{"formula": "TaMo", "sg": "R-3m", "case": "under 6 GPa", "xc": "GGA-PBEsol", "electronic density of states near the Fermi level (within about 0.2 eV) [states/eV per atom]": 0.885, "mean carrier speed at the Fermi energy [10⁵ m/s]": 6.006}
{"formula": "SnGe2S3", "sg": "Cm", "xc": "PET-OMAD-S (machine-learned potential)", "remark": "doubtful: it relaxed to a cell whose proportions differ from the given one's by over 8%; without LO-TO splitting", "highest phonon wavenumber at q = 0 (without LO–TO splitting) [cm-1]": 248}
{"formula": "ordered NbAs0.5P0.5", "sg": "Cc", "case": "+1.6% equibiaxial strain in (001)", "xc": "GGA-PBEsol", "V/N [A^3/atom]": 16.6}
{"formula": "ordered BiTe0.5Se0.5", "sg": "P3m1", "case": "-1.5% strain applied along the [1-100] axis", "xc": "PBE+D3(BJ)", "remark": "doubtful: the gap is so narrow that the bands may be crossed or inverted", "theoretical direct gap Eg,dir [eV]": 0.107}
{"formula": "ZrRuPtSi2", "sg": "I-4m2", "xc": "PET-OMat-S (machine-learned potential)", "frequency of the lowest Γ-point optical mode (negative values denote imaginary frequencies) [cm-1]": 87.23}
{"formula": "MnFeNi2", "sg": "Imm2", "case": "+1.5% biaxial strain in the (001) plane, other dimensions held", "xc": "GGA-PBEsol", "electronic density of states near the Fermi level (within about 0.4 eV) [states/eV per atom]": 1.382, "highest spin moment of any atom [μB]": 2.449, "energy difference ΔE with respect to the unstrained lattice [meV atom⁻¹]": 6.168, "average in-plane stress (σxx + σyy)/2 (tensile > 0) [GPa]": 5.832}
{"formula": "SnSi7", "sg": "P-43m", "case": "+1% uniaxial strain along [110]", "xc": "GGA-PBEsol", "frequency of the lowest Γ-point optical mode (negative values denote imaginary frequencies) [cm-1]": 90.20}
{"formula": "Zn3S2Se", "sg": "P3m1", "case": "+1.5% biaxial strain in the (0001) plane", "xc": "GGA-PBEsol", "electron effective mass m* [m0]": 0.14}
{"formula": "HfSSe", "sg": "P3m1", "xc": "HSE", "theoretical direct gap Eg,dir [eV]": 2.383}
{"formula": "Sn7Si5", "sg": "P3m1", "xc": "rVV10", "remark": "doubtful: the k-mesh, or the interpolation on it, may be too coarse", "electronic density of states near the Fermi level (within about 0.4 eV) [states/eV per atom]": 0.196}
{"formula": "Cs2Pb2ClBr5", "sg": "Fmm2", "case": "-1.6% biaxial strain in the (010) plane", "xc": "GGA-PBEsol", "V/N [A^3/atom]": 37.2}
{"formula": "Ta2O5 (tantala)", "sg": "Pbam", "case": "+2.4% equibiaxial strain in (010)", "xc": "DFT-LDA", "electron effective mass m* [m0]": 0.67}
{"formula": "WVN2", "sg": "Pmm2", "xc": "WC", "remark": "doubtful: it includes the strain energy of another functional's geometry", "enthalpy of formation [eV atom⁻¹]": -0.89}
{"formula": "CaIrO3-type Ga2O3", "sg": "Cmcm", "xc": "WC", "V/N [A^3/atom]": 9.4, "lab value": "Ga2O3 (C2/m): volume = 10.44 Å³/atom (273 K, diffraction)"}
{"formula": "anti-CdCl2-type caesium oxide", "sg": "R-3m", "case": "-2.4% equibiaxial strain in (0001)", "xc": "GGA-PBEsol", "V/N [A^3/atom]": 33.0, "lab value": "unstrained Cs2O (R-3m): volume = 33.10 Å³/atom (diffraction)"}
{"formula": "NaHF2 (sodium hydrogen difluoride)", "sg": "R-3m", "case": "-1.2% strain applied along the [0001] axis", "xc": "MACE-MPA-0 (machine-learned potential)", "energy difference ΔE with respect to the unstrained lattice [meV atom⁻¹]": 0.456, "σ (uniaxial, tension positive) [GPa]": -0.946}